Simulation summary

Ga2 In1 La1 Pd1 in Imm2, orthorhombic; PET-OMat-S (machine-learned potential); heat of formation -0.67 eV/atom
Fe1 In5 Mn4 in P4/mmm, tetragonal; PBEsol+DMFT; largest paramagnetic-state d-shell local moment at long times 3.161 μB; maximum instantaneous local moment of a d shell 3.382 μB
Ba2 Ni1 O6 Re1 in Fm-3m, cubic; r2SCAN (remark: doubtful); average volume per atom 13.0 Å3/atom
Ge2 N2 O1 in Cmc2_1, orthorhombic, under +1.12% shear between [100] and [010]; HSE06; mean distance to the closest neighbouring atom 1.778 angstrom; shortest N nearest-neighbour distance 1.817 angstrom; longest center-to-vertex distance in the N coordination polyhedron 1.829 angstrom
Au2 O2 Sr1 in I4_1/amd, tetragonal; evGW0@r2SCAN; theoretical minimum vertical band gap 2.316 eV
Ba2 Br1 Ga1 O3 in P4/nmm, tetragonal, fixed Ba2InO3Br cell; r2SCAN; effective mass of electrons 0.35 m_0
B4 N5 Sb1 in I-4, tetragonal; HSE06; theoretical band gap 0.82 eV
In1 O3 Sc1 in Pmn2_1, orthorhombic, fixed YScO3 cell; r2SCAN; theoretical band gap 2.52 eV
VAu2 in P6/mmm, on the lattice of NbAu2; PBEsol; isotropic Poisson ratio (VRH) 0.381; longitudinal sound speed in the polycrystalline material 3.638 km/s; transverse sound velocity v_t of the polycrystalline aggregate 1.593 km/s; θ_D from elastic constants 208.3 K
wurtzite ZnTe in P63mc, -0.8% biaxial strain in the (10-10) plane; CHGNet 0.3.0 (machine-learned potential); strain energy per atom 0.496 meV atom⁻¹; average in-plane normal stress (+ tensile, − compressive) -0.372 GPa
AlN in F-43m, at 6 GPa; evGW0@r2SCAN; theoretical minimum vertical band gap 6.730 eV [measured: AlN (F-43m): smallest direct gap 5.93 eV (film, spectroscopic ellipsometry)]
Bi1 Cs2 I6 In1 in Fm-3m, cubic, (111) biaxial strain, ε = +1.5%; PBEsol; average volume per atom 47.9 Å3/atom
Au5 Mn1 in Amm2, orthorhombic; HSE06; electronic density of states near the Fermi level (within about 0.4 eV) 0.253 states/eV per atom; largest local spin magnetic moment μ_spin 4.573 μB
Cd3 Sn1 Te4 in Pm-3m, cubic, under +0.75% shear between [110] and [001]; HSE06; electronic density of states near the Fermi level (within about 0.2 eV) 0.149 states/eV per atom
C4H6N2S4 in P-1, triclinic, at 1 GPa; r2SCAN+D3(BJ); theoretical minimum vertical band gap 1.231 eV
Mg5 Y1 in P4/mmm, tetragonal; WC; average volume per atom 23.7 Å3/atom
Bi1 Ti2 V1 Zr4 in Amm2, orthorhombic; PBEsol; B_0 106 GPa
C2H9N4O4As in Cc, monoclinic; SevenNet-0+D3(BJ) (machine-learned potential); wavenumber of the lowest-lying optical phonon at the Brillouin zone centre (negative if imaginary) 26.56 cm-1
As3 Li4 P1 Sr4 in Pm, monoclinic; HSE03; theoretical band gap 1.60 eV
Co1 Pd3 Y2 in R-3m, rhombohedral; PBEsol; transverse sound velocity v_t of the polycrystalline aggregate 2.375 km/s; θ_D from elastic constants 306.8 K
ilmenite-type ZnSnO3 in R-3, -3% uniaxial strain along [0001]; r2SCAN0; theoretical minimum vertical band gap 4.650 eV [measured: unstrained ZnSnO3 (R-3): optical gap 3.7 eV (at an unstated temperature, by optical absorption)]
La3 Lu2 O9 Y1 in P3m1, trigonal, uniaxial [0001] strain of +0.5%; MS-PBEl; theoretical minimum vertical band gap 4.242 eV
MgZnGa2Al2O8 in Imm2, -1.5% biaxial strain in the (001) plane; PBEsol; median photon energy hν for optical transitions 10.72 eV; strain energy per atom 3.788 meV atom⁻¹; average in-plane normal stress (+ tensile, − compressive) -3.807 GPa
Au2 Rh2 Y3 Zn1 in Ama2, orthorhombic; BEEF-vdW; electronic density of states near the Fermi level (within about 0.4 eV) 0.603 states/eV per atom